First-principles data

We ran vdW-DF2 on YAg [Pm-3m] and found that its volume is 25.5 Å³ per atom. As measured, it has a volume of 23.70 Å³/atom (diffraction).
When Si5C [P3m1] (-1.6% biaxial strain in the (0001) plane) is calculated with optPBE-vdW, the volume is 16.8 Å³ per atom.
We ran r2SCAN on Na3Sr3AsSb2 [P-62m] and found that its volume is 30.4 Å³ per atom.
When ordered Zr<sub>0.5</sub>Ti<sub>0.5</sub>Te<sub>2</sub> [C2/m, No. 12] is calculated with rVV10, the volume is 29.7 Å³ per atom.
We ran r2SCAN on zircon-type BiVO<sub>4</sub> and found that its volume is 14.4 Å³ per atom. As measured, BiVO4 (I41/amd) has a volume of 14.63 Å³/atom (diffraction).
When SbPSSe<sub>2</sub> [Cm, No. 8] is calculated with rVV10, the volume is 25.8 Å³ per atom.
We ran MACE-MPA-0 (machine-learned potential) on MnO [P6<sub>3</sub>mc, No. 186] (remark: not the ground state) and found that its volume is 14.4 Å³ per atom. In experiments on MnO (Fm-3m), the volume is 10.99 Å³/atom (diffraction).
We ran vdW-DF-cx on Cu2Al3 [P-3m1] and found that its volume is 14.9 Å³ per atom.